[DFT-r2SCAN] Mo11FeSi24 in C2: max. atomic moment = 2.02 Bohr magnetons, spontaneous magnetization = 0.00 T, lowest energy among non-FM spin configurations, referenced to FM = -9 meV per magnetic atom
[r2SCAN+U+rVV10] CaMnSi2O6 in C2/c: max. atomic moment = 4.21 Bohr magnetons, spontaneous magnetization = 0.00 T, lowest energy among non-FM spin configurations, referenced to FM = -10.6 meV per magnetic atom
[r2SCAN+U+rVV10] La₃VO₆ in Cmc2₁ (remark: the magnetic order is undecided): max. atomic moment = 1.43 Bohr magnetons, spontaneous magnetization = 0.15 T, lowest energy among non-FM spin configurations, referenced to FM = 0.0 meV per magnetic atom
[r2SCAN+rVV10] Cs₈K₈Pb₁₅RhCl₄₈ in P1̄ (remark: the magnetic order is undecided): max. atomic moment = 0.73 Bohr magnetons, spontaneous magnetization = 0.00 T, lowest energy among non-FM spin configurations, referenced to FM = 0.0 meV per magnetic atom
[DFT-r2SCAN] UPtZn in Pnma (remark: the magnetic order is undecided): max. atomic moment = 2.25 Bohr magnetons, spontaneous magnetization = 0.00 T, magnitude of the spin polarization at the Fermi level = 0.00 %, lowest energy among non-FM spin configurations, referenced to FM = -3 meV per magnetic atom
[r2SCAN+rVV10] La₄Bi₂O in P4/nmm (remark: the magnetic order is undecided): max. atomic moment = 0.35 Bohr magnetons, spontaneous magnetization = 0.08 T, magnitude of the spin polarization at the Fermi level = 3 %
[r2SCAN+U+rVV10] YCrO3 in Pnma: max. atomic moment = 2.36 Bohr magnetons, spontaneous magnetization = 0.00 T, lowest energy among non-FM spin configurations, referenced to FM = -27 meV per magnetic atom [measured: ordered moment = 2.45 μB (for Cr, at 12 K, by neutron diffraction, on a powder)]
[DFT-r2SCAN] Fe7Al3 in C2/m: max. atomic moment = 2.69 Bohr magnetons, spontaneous magnetization = 1.62 T, magnitude of the spin polarization at the Fermi level = 11 %, lowest energy among non-FM spin configurations, referenced to FM = 55 meV per magnetic atom
[DFT-r2SCAN] La₂Fe₂P₂N in C2/m: max. atomic moment = 2.34 Bohr magnetons, spontaneous magnetization = 0.00 T, magnitude of the spin polarization at the Fermi level = 0.00 %, lowest energy among non-FM spin configurations, referenced to FM = -58 meV per magnetic atom
[r2SCAN+rVV10] MnSnI₄ in P2/c: max. atomic moment = 4.56 Bohr magnetons, spontaneous magnetization = 0.00 T, lowest energy among non-FM spin configurations, referenced to FM = -2 meV per magnetic atom
[DFT-r2SCAN] Ba8Sr2Au3WO16 in P-4m2 (remark: the magnetic order is undecided): max. atomic moment = 0.42 Bohr magnetons, spontaneous magnetization = 0.02 T, lowest energy among non-FM spin configurations, referenced to FM = -3 meV per magnetic atom
[DFT-r2SCAN] La7MgInAl7O24 in P1 (remark: the magnetic order is undecided): max. atomic moment = 0.14 Bohr magnetons, spontaneous magnetization = 0.03 T, magnitude of the spin polarization at the Fermi level = 77 %